compound; symmetry; system; method; remark; result; observed
Mg₃S₂Sn₃Te₄; P4mm; -; r²SCAN; -; enthalpy of formation -0.65 eV/atom; -
BaS₄Se₂Ta₂; Cm; at 0.5 GPa; MS-B86bl; -; directionally averaged hole effective mass (harmonic mean) 0.514 m₀; -
CoPtSi₂Sr₂; P4̄m2; +1.6% biaxial strain in the (001) plane, other dimensions held; PBEsol; doubtful; energy relative to the unstrained structure 4.750 meV/atom; -
YUO4; P4/mmm; +1.6% biaxial strain in the (001) plane; MGGAC; doubtful; "electronic density of states near the Fermi level (within about 0.2 eV) 0.153 states/eV per atom; degree of spin polarisation around E_F 100 %"; -
As₂BiGaSe₂Te₄; Pm; -; rev-vdW-DF2; -; enthalpy of formation -0.11 eV/atom; -
ordered In₀.₇₅Ga₀.₂₅As₀.₇₅Sb₀.₂₅; Amm2; -; M08-HX; doubtful: differences from other cells or methods may come from unequal k-meshes, smearings or other settings; calculated lowest direct band-gap energy E_dir 2.768 eV; -
FeLaO₆PbSn; Pc; -; r2SCAN+rVV10; not the ground state; average electron effective mass 1.55 m₀; -
V2CoIn; Immm; -; PET-OMat-S (machine-learned potential); -; minimum optical phonon frequency ω_min at the Γ point (imaginary modes negative) 121.8 1/cm; -
MgO₈Sb₂Sn; C2/m; -; HSE06; -; calculated E_gap 2.51 eV; -
Al₂C₂Ta; C2/c; -; r²SCAN; -; incompressibility 181 GPa; -
BiNiZr; Cmcm; -; r2SCAN+D3(BJ); -; electronic density of states near the Fermi level (within about 0.2 eV) 0.547 states/eV per atom; -
Fe₂InTi; P4/mmm; -; HSE06; doubtful; total magnetic moment per atom 0.78 μB per atom; -
tetragonal hafnium oxide; -; -; HSE12; -; calculated lowest direct band-gap energy E_dir 6.943 eV; HfO2 (monoclinic, P21/c): smallest direct gap 5.61 eV (powder, 300 K, diffuse reflectance)
C₂HgN₂; I4̄2d; -; PET-OMat-S+D3(BJ) (machine-learned potential); doubtful: it relaxed to a cell whose proportions differ from the given one's by over 8%; average volume per atom 21.3 Å^3/atom; volume 20.90 Å³/atom (diffraction)
AgBC₄N₃P; R3m; -; r²SCAN; doubtful; directionally averaged hole effective mass (harmonic mean) 2.191 m₀; -
vacancy-ordered double perovskite Rb2PtCl6; Fm-3m; +1% biaxial strain in the (001) plane; r2SCAN+D3(BJ)-ATM; doubtful; average electron effective mass 0.72 m₀; -
PbTe₃; P4/nmm; -; MACE-MPA-0 (machine-learned potential); -; minimum optical phonon frequency ω_min at the Γ point (imaginary modes negative) 20.75 1/cm; -
TiCoIrAl; P4222; -; PBEsol; -; incompressibility 211 GPa; -
AgF₃Li₂; P3̄m1; at 1.5 GPa; HSE06; -; "calculated lowest direct band-gap energy E_dir 4.327 eV; directionally averaged hole effective mass (harmonic mean) 2.693 m₀; median energy of optical transitions 13.50 eV"; -
Ca3TaO6; C2/m; +4.5% biaxial strain in the (100) plane, other dimensions held; MACE-MPA-0 (machine-learned potential); -; "energy relative to the unstrained structure 41.33 meV/atom; average in-plane stress (tensile positive) 9.244 GPa"; -
CdMn₃Se₂Te₂; R3m; on the lattice of CdZn3Se2Te2; r2SCAN+rVV10; -; maximum local spin moment 4.521 μB; -
CuO₇Y₄; C2/m; -; LDA+U; -; electronic density of states near the Fermi level (within about 0.4 eV) 0.067 states/eV per atom; -
V2Pt2Se5Te3; P3m1; -; r2SCAN+rVV10; -; average volume per atom 23.0 Å^3/atom; -
Al₅GePd₃Ru₃; Cmm2; -; PBEsol; -; enthalpy of formation -0.74 eV/atom; -
Ag5Co2S4Br; Imm2; -; LDA; -; total magnetic moment per atom 0.00 μB per atom; -
ordered Hf₀.₄Zr₀.₆Se₀.₈Te₁.₂; Cm; -4.5% uniaxial strain along [100]; HSE06+D3(BJ); -; calculated E_gap 0.00 eV; -
PtGe3SSe3; Cm; -; PBEsol; -; incompressibility 31 GPa; -
Mo₃W₄; R3̄m; -1.2% biaxial strain in the (0001) plane; PET-MAD-S 1.6 (machine-learned potential); -; average volume per atom 15.7 Å^3/atom; -
HfSe₄Sn; P3̄m1; +2% biaxial strain in the (0001) plane; optB88-vdW; without LO-TO splitting; highest optical phonon frequency at Γ 237 1/cm; -
Pd3Hf; Pm-3m; -; BEEF-vdW; -; "elastic tensor component C44 91.96 GPa; Poisson's ratio (Voigt–Reuss–Hill average) 0.296; polycrystalline longitudinal elastic wave velocity v_l 4.654 km s⁻¹; speed of sound (shear waves, polycrystal) 2.505 km s⁻¹; elastic Debye temperature θ_D 327.9 K"; -
N₃Sc₂Ti; Cmmm; -; HSE12s; -; calculated E_gap 0.00 eV; -
ordered Mg₀.₅Zn₀.₅GaAlO₄; Imm2; -1% biaxial strain in the (001) plane; mTASK; -; median energy of optical transitions 14.51 eV; -